Computed values

formula	symmetry	case	lab value	functional	remark	calculated band-gap energy [eV]
HfPdZn2	#216	-	-	optB86b-vdW	-	0.0
α-CdSO4	#31	at a pressure of 8 GPa	-	hybrid DFT (HSE06)	-	5.7
Al2In2P2AsSb	#1	-	-	M08-HX	-	3.4
Hf3ZrV4Ge4	#107	-	-	DFT (PBEsol)	-	0.0
Ga2Al2PAs3	#42	+1.5% (001) biaxial strain	-	DFT (PBEsol)	-	1.1
LaCu2P2	P-3m1	-	-	TPSS	-	0.0
Sc2TaRu3Si3	Amm2	-	-	hybrid DFT (HSE06)	-	0.0
CaZnGe	#63	-	-	HSEsol	-	0.0
Ta2Zr2VN5	#187	-	-	DFT (r2SCAN)	-	0.0
MgCdPb4S2Se4	#8	-	-	rSCAN	-	1.4
In4AlGaP2As4	Cm	+0.75% biaxial strain in the (001) plane	-	hybrid DFT (HSE06)	-	0.8
K2InH5	P4/mmm	-	-	hybrid DFT (HSE06)	-	2.2
Sc2NiAs	#38	-1% (001) biaxial strain	-	DFT (r2SCAN)	-	0.0
WAl2	#63	at a pressure of 1.5 GPa	-	r²SCAN+rVV10+SOC	-	0.0
V2MoMn	#123	-	-	AM05	-	0.0
FeSi	Pm-3m	+1% biaxial strain in the (110) plane	unstrained FeSi (P213): band gap = 0.06 eV (electrical transport)	HSE12s	-	0.0
TaPd2In	P4/mmm	-	-	HISS	-	0.0
LaN	#194	-	-	AM05	-	0.3
β-PbO2	-	-1.5% [100] uniaxial strain	unstrained PbO2 (β, P42/mnm): optical gap = 1.7 eV	B3LYP	doubtful	0.2
NbTaS3Te	#156	same cell size and shape as NbVS3Te	-	MS-B86bl	-	0.0
Mg3BN3	P4/mmm	+1% biaxial strain in the (001) plane	-	hybrid DFT (HSE06)	-	1.1
MgMnO2	P4/mmm	-	-	HSE12s	not the ground state	2.3
LuNi	#221	-	-	hybrid DFT (HSE06)	-	0.0
Y2C electride	R-3m	-1.6% biaxial strain in the (0001) plane	unstrained Y2C (R-3m): band gap = 0 eV (metallic, no gap)	hybrid DFT (HSE06)	-	0.0
BaScLiSSe2	#63	+2% (100) biaxial strain, out-of-plane dimension fixed	-	GW (G₀W₀@r²SCAN)	-	2.7
CsLaIn2Br6	#146	-	-	DFT (r2SCAN)	-	3.0
W2VMo	#225	-	-	GW (G₀W₀@PBEsol)	-	0.0
Rb2SCl6	Fm-3m	on the lattice of Rb2SeCl6	-	hybrid DFT (HSE06)	-	2.9
A15 V3Pt	-	-1.5% [110] uniaxial strain	unstrained V3Pt (A15, Pm-3n): band gap = 0 eV (a metal, no gap)	WC	-	0.0
Y2PtPd	#225	-	-	LDA+SOC	-	0.0
Sc2SiTe	#160	-	-	HISS	-	0.0
ZrNbSe4	I-4m2	-	-	hybrid DFT (HSE06)	-	0.0